Computed values

compound	space group	case	functional	result	measured
Cd3Mg3S2Se4	#156	-	r²SCAN	lowest zone-center optical phonon frequency (negative if imaginary) 25.16 1/cm; average κ_L at 300 K 7.436 W/mK; κ_L (⊥ c, 300 K) 8.847 W/mK; average lattice thermal conductivity of the isotopically pure crystal at 300 K 7.718 W/mK	-
La2SeF2Cl2	#166	ε = +2.4% along [1-100], all other strain components zero	rVV10	lowest zone-center optical phonon frequency (negative if imaginary) 51.56 1/cm	-
MgAcGeBr	#166	pressurized to 1 GPa	rVV10	lowest zone-center optical phonon frequency (negative if imaginary) 37.14 1/cm	-
Au2BrI	#101	-	PBEsol+D3(BJ)	lowest zone-center optical phonon frequency (negative if imaginary) 19.78 1/cm	-
Ga3Al2AsSb4	Imm2	+1.5% uniaxial strain along [010], other dimensions held	HSE06	lowest zone-center optical phonon frequency (negative if imaginary) 49.60 1/cm	-
KNa2VO4	I-42m	-	r2SCAN+D3(BJ)	lowest zone-center optical phonon frequency (negative if imaginary) 138.0 1/cm; average high-frequency dielectric constant 2.748; n_∞ (orientational average) 1.658; Δn (n_e − n_o) 0.007	-
K3ScCl6	#148	ε_[0001] = +0.8%, uniaxial	HSE12	lowest zone-center optical phonon frequency (negative if imaginary) 54.18 1/cm	-
ZnGa2ZrN4	#82	-	SevenNet-0+D3(BJ) (machine-learned potential)	lowest zone-center optical phonon frequency (negative if imaginary) 156.6 1/cm	-
α-PbO2-type GeO2	-	+1.5% equibiaxial strain in (001), other strain components zero	r²SCAN	lowest zone-center optical phonon frequency (negative if imaginary) 189.2 1/cm; average high-frequency dielectric constant 4.229; n_∞ (orientational average) 2.056	unstrained GeO2 (P42/mnm): electronic permittivity = 4.1 (in the basal plane); unstrained GeO2 (amorphous): refractive index = 1.607 (at 589 nm)
CsRbH2I4	#97	-	HSE06	lowest zone-center optical phonon frequency (negative if imaginary) 21.73 1/cm	-
Ba2ZrS2Te2	#139	-	r²SCAN	lowest zone-center optical phonon frequency (negative if imaginary) 50.76 1/cm	-
KNa3Pt2H4	#115	-	WC	lowest zone-center optical phonon frequency (negative if imaginary) 55.63 1/cm	-
Pb4Se2STe	#8	ε = +2% along [001], all other strain components zero	r²SCAN	lowest zone-center optical phonon frequency (negative if imaginary) 22.15 1/cm	-
NbOsSb	#216	-	HSE06	lowest zone-center optical phonon frequency (negative if imaginary) 196.2 1/cm	-
SnPS3	#148	ε_[11-20] = -2%, uniaxial	rVV10	lowest zone-center optical phonon frequency (negative if imaginary) 41.28 1/cm	-
MnCoPtNi	#47	-	r²SCAN	lowest zone-center optical phonon frequency (negative if imaginary) 150.2 1/cm	-